Computed values

Task: estimate the r2SCAN result for K2BaTa2O7 (No. 107).
Answer: V/N 14.4 Å3/atom

Task: estimate the r2SCAN result for TlSr2SbO6 (No. 14).
Answer: V/N 14.0 Å3/atom

Task: estimate the PBE result for CrPSe3 (No. 12).
Answer: maximum on-site magnetic moment 2.69 μB, magnetic polarization J 0.00 T, magnitude of the spin polarisation P at the Fermi energy 0.0 % and ferromagnetic stabilization energy relative to the lowest competing magnetic order -1 meV per magnetic atom

Task: estimate the HSE06 result for BaSO4 (No. 74).
Answer: calculated band gap 7.17 eV

Q: What does PBE give for Re2H (No. 164)?
A: The bulk modulus B0 is 352 GPa.

Task: estimate the r2SCAN result for NaRuIrO6 (No. 149).
Answer: maximum on-site magnetic moment 1.18 μB, magnetic polarization J 0.00 T and ferromagnetic stabilization energy relative to the lowest competing magnetic order -127 meV per magnetic atom

Q: What does r²SCAN+U give for Li2Fe2MoO5 (No. 12)?
A: The net magnetization is 0.90 μB/atom.

Q: What does r2SCAN give for La2CrOsO6 (No. 14)?
A: The maximum on-site magnetic moment is 2.35 μB, the magnetic polarization J is 0.19 T and the ferromagnetic stabilization energy relative to the lowest competing magnetic order is -28 meV per magnetic atom.

Task: estimate the r²SCAN+rVV10 result for Th2TeSe5 (Pm).
Answer: V/N 29.9 Å3/atom

Task: estimate the HSE06 result for BaLa2O4 (No. 122).
Answer: calculated band gap 4.93 eV

Task: estimate the r²SCAN+rVV10 result for Sr2(HSO4)2(SO4) (C2/c).
Answer: V/N 12.4 Å3/atom

Task: estimate the r2SCAN result for Cr2Be3B (No. 194).
Answer: ΔHf -0.22 eV per atom

Task: estimate the r²SCAN with spin-orbit coupling result for PbCO3 (No. 198).
Answer: valley splitting at the valence band maximum (r2SCAN) 0.000 meV

Task: estimate the r2SCAN result for Sr2YVO6 (No. 14).
Answer: ΔHf -3.19 eV per atom

Experiment gives NaBO2 (R-3c) a volume of 11.08 Å³/atom (diffraction).
Task: estimate the r2SCAN result for NaBO2 (P21/c).
Answer: V/N 10.3 Å3/atom

Q: What does r2SCAN give for Ba4CoO5 (No. 129)?
A: The ρ is 6.08 g cm⁻³, the energy relative to competing phases is 41 meV per atom and the cohesive energy (E_coh) is 5.15 eV per atom.

Task: estimate the r²SCAN+rVV10 result for Ag2FeIO6 (No. 148).
Answer: ΔHf -0.59 eV per atom

Task: estimate the PBE result for BeGa2O4 (No. 227).
Answer: modulus of rigidity 111.3 GPa and Young's modulus 278 GPa

Task: estimate the r²SCAN+rVV10 result for Tl4Pb3Se3S2 (No. 166).
Answer: bulk modulus B0 30 GPa

Q: What does r2SCAN give for Na2Au (No. 140)?
A: The ρ is 5.39 g cm⁻³, the energy relative to competing phases is -29 meV per atom, the cohesive energy (E_coh) is 2.14 eV per atom and the Fermi-level density of states is 0.29 per eV per atom.

Task: estimate the r²SCAN+rVV10 result for Ba3PN (Pm-3m).
Answer: ΔHf -0.88 eV per atom

Q: What does r2SCAN give for TiCoH6 (No. 166)?
A: The ρ is 3.99 g cm⁻³, the energy relative to competing phases is 219 meV per atom, the cohesive energy (E_coh) is 2.91 eV per atom and the Fermi-level density of states is 0.39 per eV per atom.

Task: estimate the r2SCAN result for Tl3Mo3SbSe3 (No. 176).
Answer: ΔHf -0.37 eV per atom

Q: What does r²SCAN+U give for Cs3CoO3(O2) (No. 74)?
A: The V/N is 26.3 Å3/atom.

Q: What does HSE06 give for CsBi2F7 (No. 12)?
A: The calculated band gap is 5.41 eV.

Q: What does r²SCAN+U give for Li2Ni3CoO8 (P-1)?
A: The ρ is 4.72 g cm⁻³ and the energy relative to competing phases is 72 meV per atom.

Task: estimate the r²SCAN+rVV10 result for RbV2HSe2 (No. 123).
Answer: V/N 19.6 Å3/atom

Task: estimate the r2SCAN result for LaLu3O6 (No. 11).
Answer: ρ 9.07 g cm⁻³ and cohesive energy (E_coh) 7.15 eV per atom

Q: What does HSE06 give for CsTaF6 (No. 148)?
A: The V/N is 20.2 Å3/atom.

Q: What does r2SCAN give for LiPaF6 (No. 225)?
A: The ρ is 4.19 g cm⁻³, the energy relative to competing phases is 15 meV per atom and the cohesive energy (E_coh) is 5.48 eV per atom.

Task: estimate the r²SCAN+U+rVV10 result for K2LiFeCl6 (P21/c).
Answer: ρ 2.54 g cm⁻³

Task: estimate the r2SCAN result for Mn3S4 (No. 141).
Answer: ρ 3.66 g cm⁻³, energy relative to competing phases 22 meV per atom and cohesive energy (E_coh) 4.02 eV per atom